Computed values

1. MgZnO2 [P-3m1]: vdW-DF-cx average volume per atom 9.8 Å^3/atom
2. TaPt<sub>2</sub> [Immm, #71], under 6 GPa: r2SCAN+SOC average volume per atom 15.4 Å^3/atom [lab value: TaPt2 (Cmcm) at ambient pressure: volume = 15.90 Å³/atom (diffraction)]